Simulation summary

With GGA-PBE, we obtain for Ta5Ge3 (space group I4/mcm) (+0.75% biaxial strain in the (001) plane) a density of states within about 0.4 eV of the Fermi level of 0.394 states/eV per atom, an energy relative to the unstrained cell of 2.065 meV/atom and a mean in-plane stress, positive in tension of 2.581 GPa.
Calculations on FeCoB2 (space group Pmn21) (-0.5% biaxial strain in the (010) plane) with GGA-PBE yield a volume of 7.8 Å³ per atom.
Calculations on Cd4SeTe3 (space group Pm) with GGA-PBEsol yield an energy of formation of -0.42 eV per atom.
When unstrained ZrO2 (monoclinic, P21/c) is measured, the smallest direct gap is 5.3 eV (electron energy loss spectroscopy). With GGA-PBEsol, we obtain for monoclinic ZrO2 (space group P21/c) (-4.5% biaxial strain in the (001) plane, other dimensions held) a calculated smallest direct gap of 3.878 eV.
With LDA, we obtain for InGaPSb (space group P3m1) (on the lattice of InGaAsSb) a density of states within about 0.2 eV of the Fermi level of 0.150 states/eV per atom and a mean Fermi velocity of 3.395 10⁵ m/s.
With r²SCAN, we obtain for SrPd2As2 (space group I4/mmm) a density of states within about 0.2 eV of the Fermi level of 0.370 states/eV per atom.
With GGA-PBEsol, we obtain for Ba2ZrTiO6 (space group P4/mmm) (+1% biaxial strain in the (100) plane) a volume of 13.9 Å³ per atom.
With PET-OMat-S (machine-learned potential), we obtain for LiCo3O6 (space group C2/m) a volume of 10.1 Å³ per atom.
Calculations on Pb2TeS (space group R-3m) (+3% biaxial strain in the (0001) plane, other dimensions held) with r²SCAN yield a lowest optical phonon at the zone centre (negative if imaginary) of -60.98 cm⁻¹.
Calculations on rock-salt HfN (space group Fm-3m) (-2% uniaxial strain along [001]) with RPBE (remark: without LO-TO splitting) yield a top optical phonon of 539 cm⁻¹.
As measured, AgBiI4 (alloy, Fd-3m) has a smallest direct gap of 1.8 eV (film, UV-vis absorption). With PBE0@PBE, we obtain for AgBiI4 (space group Imma) (+1.5% shear strain between [100] and [001]) a calculated smallest direct gap of 2.950 eV.
With GGA-PBEsol, we obtain for Mg3InGaO6 (space group R3m) a mean electron mass of 0.29 electron masses.
With PW91, we obtain for Co2GeSi (space group Pmn21) (remark: doubtful) a volume of 12.6 Å³ per atom.
Calculations on MoReS4 (space group P-3m1) (at 6 GPa) with PBE+D3(BJ) yield a change in volume of -7.775 %.
Calculations on InAl2Sb3 (space group P3m1) (at 3 GPa) with LDA yield a hole mass (harmonic mean over directions) of 0.133 m_e.
Calculations on TiMoN2 (space group P4/mmm) with RPBE yield a density of states at the Fermi level of 0.601 states/eV per atom and a mean Fermi velocity of 5.209 10⁵ m/s.